Formula & Symmetry & Case & expt. & Theory & Remark & Result \\
\hline
CaMg2Bi2 & P-3m1 & +1% biaxial strain in the (0001) plane, other dimensions held & - & PET-OMAD-S (machine-learned potential) & without LO-TO splitting & highest Γ-point phonon frequency 226 1/cm \\
hexagonal SnGaMn$_{6}$ & P-6m2, #187 & spins alternating (0001) planes & - & PBEsol & doubtful & D(E) averaged from about 0.2 eV below to about 0.2 eV above E$_{F}$ 0.780 states/eV per atom; spin polarisation of the electronic states near the Fermi level -9.02 %; maximum local spin moment 1.923 Bohr magnetons; E − E$_{FM}$ (FM-initialized reference) -68.06 meV per Mn atom \\
zinc-blende ZnSe & F-43m & -3% biaxial strain in the (001) plane & ZnSe (F-43m): band gap = 2.7 eV (p-type) & HSE06@PBE & - & calculated E$_{gap}$ 2.14 eV \\
trigonal Al$_{2}$PAs & P3m1, #156 & - & - & MS2 & - & average volume per atom 21.7 Å^3/atom \\
orthorhombic BaGeO$_{3}$ & Amm2, #38 & - & - & PBE & - & K$_{0}$ 60 GPa \\
rhombohedral Hf$_{2}$NiFeO$_{6}$ & R3, #146 & +1.5% biaxial strain in the (0001) plane & - & SevenNet-0 (machine-learned potential) & - & average volume per atom 12.0 Å^3/atom \\
Sn2SSe & Pmn21 & +2% biaxial strain in the (010) plane, other dimensions held & - & HSEsol & - & calculated minimum direct energy gap 1.449 eV \\
hexagonal MoTiS$_{4}$ & P-6m2, #187 & - & - & PBE+D3(BJ) & - & E$_{f}$ -1.12 eV atom⁻¹ \\
monoclinic Nb$_{2}$Cu$_{2}$O$_{7}$ & C2, #5 & - & - & PBE & - & m$_{h}$* (harmonic average over directions) 3.174 m₀; maximum local spin moment 0.553 Bohr magnetons \\
tetragonal NbBiBa$_{2}$O$_{6}$ & P4/mmm, #123 & - & - & MACE-MPA-0 (machine-learned potential) & without LO-TO splitting & highest Γ-point phonon frequency 672 1/cm \\
Al$_{2}$BN$_{3}$ & - & 2D form, -2% biaxial strain in its plane & - & PBE & - & ionization energy 5.30 eV \\
orthorhombic Rh$_{2}$Ni & Immm, #71 & - & - & MACE-MPA-0 (machine-learned potential) & without LO-TO splitting & highest Γ-point phonon frequency 189 1/cm \\
trigonal CrSrLiF$_{6}$ & P-31c, #163 & - & - & PBE+U & - & maximum local spin moment 2.910 Bohr magnetons \\
rhombohedral InSc$_{3}$N$_{4}$ & R-3m, #166 & -0.75% uniaxial strain along [1-100] & - & WC & - & calculated E$_{gap}$ 0.56 eV \\
monoclinic CoCdSe$_{2}$ & Cm, #8 & - & - & MACE-MPA-0 (machine-learned potential) & - & Voigt–Reuss–Hill shear modulus 9.59 GPa; isotropic Young's modulus in the Voigt–Reuss–Hill (VRH) scheme 26.34 GPa; highest phonon frequency at q = 0 for the cell used in the calculation 202.1 1/cm; Voigt-Reuss-Hill Poisson ratio ν$_{VRH}$ 0.373; longitudinal acoustic velocity (polycrystalline average) 2.908 km/s; shear sound speed (polycrystalline) 1.308 km/s \\
RhCuAl4 & P4/mmm & - & - & SevenNet-l3i5 (machine-learned potential) & - & lowest zone-center optical phonon frequency (negative if imaginary) -59.07 1/cm \\
rhombohedral Al$_{2}$Sc$_{2}$YN$_{5}$ & R3m, #160 & - & - & LDA & doubtful: the gap is so narrow that the bands may be inverted & electron band mass 0.31 m₀ \\
Sc5Al3N8 & Pm & - & - & LDA (VWN) & doubtful & electron band mass 0.30 m₀ \\
Ti3Nb3Al2C4 & P-3m1 & - & - & optB86b-vdW & - & D(E) averaged from about 0.4 eV below to about 0.4 eV above E$_{F}$ 0.322 states/eV per atom \\
GeSiN2O & Cc & +1.5% biaxial strain in the (100) plane, other dimensions held & - & LDA & doubtful & m$_{h}$* (harmonic average over directions) 3.719 m₀ \\
MgZnSnSiO6 & R3 & - & - & MACE-MPA-0 (machine-learned potential) & - & second-order elastic constant C$_{44}$ 45.55 GPa; Voigt-Reuss-Hill Poisson ratio ν$_{VRH}$ 0.305; longitudinal acoustic velocity (polycrystalline average) 6.859 km/s; shear sound speed (polycrystalline) 3.629 km/s; elastic-constant Debye temperature T$_{D}$ 552.9 K \\
triclinic Se$_{5}$S & P1, #1 & -2% uniaxial strain along [001] & - & GLLB-SC & - & electron band mass 0.29 m₀ \\
Ga2AlPAs2 & P3m1 & -0.75% biaxial strain in the (11-20) plane & - & SCAN & - & calculated minimum direct energy gap 1.361 eV \\
trigonal Ge$_{5}$Si & P3m1, #156 & -1% biaxial strain in the (0001) plane & - & PET-MAD-S 1.6 (machine-learned potential) & without LO-TO splitting & highest Γ-point phonon frequency 396 1/cm \\
monoclinic Ni$_{3}$RuSi$_{4}$ & Pm, #6 & - & - & PBE & - & E$_{f}$ -0.54 eV atom⁻¹ \\
PbSnSeTe & P4/mmm & -3% biaxial strain in the (001) plane & - & PBEsol & - & average volume per atom 28.4 Å^3/atom \\
LuNbSe4 & P-6m2 & +1% biaxial strain in the (0001) plane & - & PBE+D3(BJ) & - & a-axis lattice constant 3.563 Å; unit-cell edge length c 12.88 Å; mass density 6.846 g/cm³; mean distance to the closest neighbouring atom 2.701 Å; shortest Nb–neighbor distance in the first coordination shell 2.629 Å; maximum distance from Nb to its first-shell neighbors 2.629 Å \\
Na2HgO2 & I4/mmm & +1.2% shear strain between [100] and [001] & - & HSE06@PBE & - & calculated minimum direct energy gap 3.278 eV \\
tetragonal ZrHf$_{3}$O$_{8}$ & P-4m2, #115 & +2.4% biaxial strain in the (001) plane & - & RPBE & - & electron band mass 1.00 m₀ \\
Rh2O3(III)-type In$_{2}$O$_{3}$ & - & -3% biaxial strain in the (001) plane & unstrained In2O3 (R-3c): volume = 12.61 Å³/atom (diffraction) & PET-MAD-S 1.6 (machine-learned potential) & - & average volume per atom 12.2 Å^3/atom \\
orthorhombic WTiSi$_{4}$ & Amm2, #38 & -3.6% biaxial strain in the (001) plane & - & PBE & - & calculated E$_{gap}$ 0.00 eV \\
monoclinic Pd$_{4}$SiGe$_{3}$ & P2$_{1}$/m, #11 & at 3 GPa & - & CHGNet 0.3.0 (machine-learned potential) & doubtful: it relaxed to a cell whose proportions differ from the given one's by over 8% & average volume per atom 15.7 Å^3/atom \\